Calculated properties

[PET-OMAD-S (machine-learned potential)] AlGa7Sb8 (No. 156): lowest q = 0 optical phonon frequency ν_opt (minus sign if imaginary) = 21.82 cm-1
[revTPSS] Ti2PbSrO6 (No. 123), under biaxial strain of -0.75% in the (001) plane (remark: doubtful): me* = 0.62 m0
[r2SCAN] Sn2Co3Te2 (No. 166): calculated E_gap = 0.00 eV
[PBE+D3(BJ)] WNbS4 (No. 187), biaxially strained by +1% in the (0001) plane, cell otherwise fixed: lowest q = 0 optical phonon frequency ν_opt (minus sign if imaginary) = 26.48 cm-1
[PBE+D3(BJ)] GaB3SbAs3 (No. 46) (remark: doubtful: the gap is so narrow that the bands may be inverted): me* = 0.29 m0
[WC] tetragonal hafnium(IV) oxide, +2.4% [001] uniaxial strain: calculated E_gap = 4.56 eV [experiment: unstrained HfO2 (phase not stated): band gap = 5.8 eV (approximate)]
[PBEsol] NiLa2O4 (No. 69): atomic volume = 13.0 Å3/atom [experiment: NiLa2O4 (Cmce): volume = 13.44 Å³/atom (diffraction)]
[MACE-MPA-0 (machine-learned potential)] TiVFe2 (P4/mmm), +2% biaxial strain in the (001) plane, other dimensions held: E(ε) − E(0) = 10.34 meV/atom, mean in-plane normal stress in the tension-positive convention = 6.513 GPa